Calculated properties

At the DFT-r2SCAN level, Co2ZnSn4 (R-3m) shows a volume of 19.1 Å³ per atom.
According to MACE-MPA-0 (machine-learned potential), fcc NpH2 (+1.6% biaxial strain in the (001) plane) (remark: not the ground state) has a volume of 12.2 Å³ per atom.
According to DFT-HSE06, orthorhombic Pb3Mg2Se4Te (Imm2) has a volume of 35.3 Å³ per atom.
According to DFT-PBEsol, vacancy-ordered double perovskite SnK2I6 (Fm-3m) has a volume of 41.2 Å³ per atom.
According to DFT-HSE06, monoclinic InAg2Au2 (C2/c) has a volume of 18.3 Å³ per atom.
According to DFT-PBEsol, tetragonal Cu4Ti3 (I4/mmm) has a volume of 13.5 Å³ per atom. In the lab, Cu4Ti3 (I4/mmm) shows a volume of 13.86 Å³/atom (diffraction).
At the DFT-r2SCAN level, Zr3NiO (Cmcm) (+1% uniaxial strain along [100]) shows a volume of 16.1 Å³ per atom.
At the LAK level, cubic TaB12 (Fm-3m) shows a volume of 7.6 Å³ per atom.
At the DFT-PBEsol level, monoclinic Ni2La2O5 (C2/c) (at 2 GPa) (remark: doubtful) shows a volume of 11.9 Å³ per atom.
According to DFT-PBEsol, Mg2La3YO8 (Amm2) has a volume of 12.9 Å³ per atom.
At the DFT-PBEsol level, NiAs-type VS (at 7.5 GPa) shows a volume of 12.3 Å³ per atom. Experimentally, VS (P63/mmc) at ambient pressure has a volume of 14.21 Å³/atom (diffraction).
At the DFT-r2SCAN level, cubic RuY (Pm-3m) shows a volume of 19.5 Å³ per atom.
At the PET-OMat-S (machine-learned potential) level, triclinic SnHgCu2S2Se2 (P1) (at 2 GPa) shows a volume of 22.8 Å³ per atom.
According to DFT-PBEsol, orthorhombic BiPtSe (Pmn21) has a volume of 23.3 Å³ per atom.
At the DFT-PBEsol level, rock salt SnTe shows a volume of 31.1 Å³ per atom. Experimentally, it has a volume of 31.45 Å³/atom (diffraction).
At the rev-vdW-DF2 level, trigonal Mg3SiS2F6 (P-3m1) shows a volume of 13.2 Å³ per atom.
According to DFT-r2SCAN, monoclinic Ag4Pd2Ti (C2/m) (at 20 GPa) has a volume of 14.6 Å³ per atom.
At the vdW-DF3-opt2 level, monoclinic C18H8N4O2 (C2/m) (at 4 GPa) shows a volume of 8.2 Å³ per atom. When C18H8N4O2 (C2/m) at ambient pressure is measured, the volume is 10.04 Å³/atom (296 K, diffraction).
At the DFT-PBEsol level, hexagonal LaF3 (P63/mmc) (-2% uniaxial strain along [0001]) shows a volume of 13.2 Å³ per atom. Experimentally, unstrained LaF3 (P63/mmc) has a volume of 13.70 Å³/atom (diffraction).
At the DFT-r2SCAN level, monoclinic ZnAuLi3 (C2/c) shows a volume of 14.9 Å³ per atom.
According to DFT-PBEsol, rhombohedral GaNiRu2Zr4 (R-3m) has a volume of 17.1 Å³ per atom.
At the MEAM (force field) level, orthorhombic PdCo (Pmma) (-1.5% biaxial strain in the (001) plane) shows a volume of 12.6 Å³ per atom.
At the DFT-HSE06 level, Mg4PdHg2 (R-3m) shows a volume of 20.6 Å³ per atom.
At the DFT-PBEsol level, trigonal HgSb2 (P-3m1) shows a volume of 27.7 Å³ per atom.
According to DFT (LDA), tetragonal GaHg2AgS4 (I-42m) has a volume of 22.7 Å³ per atom.
At the DFT-PBEsol level, Ca7As3O2 (I4/mmm) shows a volume of 21.2 Å³ per atom.
At the MACE-MPA-0 (machine-learned potential) level, trigonal ZrHf3C2Te2 (P3m1) shows a volume of 17.6 Å³ per atom.
At the DFT-r2SCAN level, trigonal CdPbS2 (P3m1) (at 1 GPa) shows a volume of 29.3 Å³ per atom.
According to DFT-r2SCAN, monoclinic Pt2Ag3NiIr (Cm) has a volume of 15.4 Å³ per atom.
At the PET-OMat-S (machine-learned potential) level, orthorhombic RhCr (Pmma) shows a volume of 12.8 Å³ per atom.
At the Stillinger-Weber (force field) level, rhombohedral HgCd6S3Te4 (R3m) shows a volume of 29.8 Å³ per atom.
At the DFT (LDA) level, orthorhombic SeOF2 (Pca21) shows a volume of 13.3 Å³ per atom. Experimentally, it has a volume of 16.44 Å³/atom (diffraction).